Calculated properties

formula, symmetry, case, measured, method, result
CuPtTe4, P2/m, -, -, r2SCAN+rVV10, shear modulus 30 GPa; Young's modulus 77 GPa
triclinic LiV4O10, #2, -, -, r2SCAN+U, volume 12.4 Å³ per atom
monoclinic ordered CuAlTe0.5Se1.5, #5, "neutral missing Se atom, Se-rich", -, r2SCAN+rVV10, formation energy 3.22 eV
tetragonal BeZnGe2As4, #82, -, -, HSE06 hybrid DFT, calculated band gap 1.30 eV
perovskite LaTiO3, #62, -, "band gap 0.2 eV (orthorhombic perovskite, Mott gap)", r2SCAN+rVV10, calculated band gap 0.00 eV
antiperovskite Mg3AsN, Pm-3m, -, -, r2SCAN+rVV10, formation energy -0.92 eV per atom
Fe3Ni, Cmmm, -, -, r2SCAN meta-GGA, formation energy -0.03 eV per atom
spinel ZnGa2O4, Fd-3m, -, -, HSE06 hybrid DFT, formation energy -1.89 eV per atom
monoclinic Sr3Al2O6, #14, (10-1) surface plane, -, r2SCAN+rVV10, semilocal ionisation energy 5.25 eV; semilocal electron affinity 1.70 eV
cubic ordered Hg0.25Cd0.75S, #215, interstitial Cl, -, "r2SCAN+rVV10, against HSE06's band edges", "defect's donor level, below the conduction-band bottom 0.47 eV; defect's acceptor level, above the valence-band top 1.19 eV; defect's deepest level, from the nearer band edge 0.47 eV"
tetragonal BaAg2O2, #141, pH: 7, -, "a Pourbaix diagram (r2SCAN, with tabulated energies of ions and oxides)", "driving force to decompose in water at pH 7 and 1.23 V 0.52 eV per atom; share of its atoms other than O and H that dissolve or leave as gas at pH 7 and 1.23 V 100 %; volume of the solids with oxygen that it turns into at pH 7 and 1.23 V, over its own 0.0"
hexagonal RbHg(NO3)Br2, #194, -, -, r2SCAN+rVV10, volume 22.2 Å³ per atom